cubic antiperovskite potassium auride oxide, at 4.5 GPa | LDA | calculated direct band gap 0.292 eV
rock-salt silver bromide, at 4 GPa | GW (G0W0 from PBE) | calculated energy band gap 1.72 eV [measured: AgBr (Fm-3m) at ambient pressure: band gap = 2.7 eV (indirect)]
trigonal BeZnS2 [P3m1, trigonal] | PET-MAD-S 1.6 (machine-learned potential) | frequency of the lowest Γ-point optical mode (negative values denote imaginary frequencies) 112.3 cm^-1 | κ_l,avg (300 K) 29.20 W/(m·K) | κ_ph(300 K) perpendicular to the c axis 31.50 W/(m·K) | phonon thermal conductivity along the c-axis at 300 K 24.59 W/(m·K) | isotopically pure lattice thermal conductivity κ_pure at 300 K, averaged over x, y and z 31.33 W/(m·K)
rock-salt lithium fluoride | PBEsol | calculated direct band gap 9.088 eV [measured: band gap = 13.6 eV (direct)]
trigonal RuIrPtCu [P3m1, trigonal] | PBEsol | near-Fermi-level density of states (DOS, window half-width ≈ 0.2 eV) 0.995 states/eV per atom | mean Fermi velocity ⟨v_F⟩ 4.137 10⁵ m/s | G_H 110.2 GPa | isotropic Young's modulus in the Voigt–Reuss–Hill (VRH) scheme 292.0 GPa | C11 508.6 GPa | C12 187.4 GPa
NiRuAl2 [Fm-3m] | PBEsol | volumetric mass density 7.125 g/cm³ | mean nearest-neighbor separation 2.529 Å | a 5.841 Å | mean Ru–neighbor distance (8 nearest neighbors) 2.529 Å | mean Ni–neighbor distance (8 nearest neighbors) 2.529 Å
T2-MgAl2C2 [P-3m1, trigonal], at 4 GPa | PW91 | average electron effective mass 0.36 m₀
CsCl-type YRh | PBEsol | volume per atom 19.4 Å³ per atom [measured: volume = 19.77 Å³/atom (diffraction)]
cubic Mg4Ag3Au [Im-3m, cubic] | PET-OMAD-S (machine-learned potential) | volume per atom 17.5 Å³ per atom
rock-salt PbSe [Fm-3m], +1.2% uniaxial strain along [001] | GW (G0W0 from PBEsol) | calculated energy band gap 0.62 eV [measured: unstrained PbSe (Fm-3m): band gap = 0.26 eV (295 K, optical absorption edge)]
In2AlN3 [P-3m1] | PET-OMat-S (machine-learned potential) | volume per atom 11.5 Å³ per atom
hcp Re [P63/mmc] | PBEsol | room-temperature resistivity 12.5 μΩ-cm [measured: resistivity = 19.3 μΩ cm (293 K, handbook value)]
delafossite copper indium oxide | PBE | enthalpy of formation -1.11 eV per atom
GaAlN2 [P4/mmm], at 20 GPa | HSE06@PBE | calculated direct band gap 4.180 eV
rhombohedral Ag2Au [R-3m, rhombohedral] | revPBE | calculated energy band gap 0.00 eV
WCu2Pt [P4/mmm] | PBEsol (remark: doubtful) | phonon-limited in-plane resistivity ρ_ab at 300 K 53.58 μΩ-cm | phonon-limited electrical resistivity ρ_c at 300 K 137.4 μΩ-cm | electron-phonon mass enhancement parameter λ 1.560 | conduction-electron mean free path at 300 K 1.279 nm
GaInP2 [P-4m2] | LDA | hole effective mass (harmonic mean over directions) 0.153 m₀
LiAu3 [Pm-3m] | PBEsol | volume per atom 15.8 Å³ per atom [measured: volume = 15.68 Å³/atom (diffraction)]
tetragonal lanthanum aluminum germanide [I4_1md, tetragonal], +1.2% biaxial strain in the (001) plane | r²SCAN | energy relative to the unstrained structure 2.757 meV atom⁻¹ | average in-plane normal stress (+ tensile, − compressive) 1.483 GPa
hexagonal YAuGa [P6_3/mmc, hexagonal] | PBE | enthalpy of formation -0.82 eV per atom
Ga3InN [Pm-3m] | r²SCAN | volume per atom 16.9 Å³ per atom
rock-salt SrTe [Fm-3m], +2.4% biaxial strain in the (110) plane | SevenNet-0 (machine-learned potential) | energy relative to the unstrained structure 6.133 meV atom⁻¹ | average in-plane normal stress (+ tensile, − compressive) 1.040 GPa
AlB2-type zirconium diboride, -0.8% uniaxial strain along [11-20] | PBEsol | electron-phonon mass enhancement parameter λ 0.113 | conduction-electron mean free path at 300 K 51.70 nm
In [I4/mmm], -2.4% uniaxial strain along [100] | PBE+D3 | volume per atom 26.4 Å³ per atom [measured: unstrained In (I4/mmm): volume = 26.02 Å³/atom (diffraction)]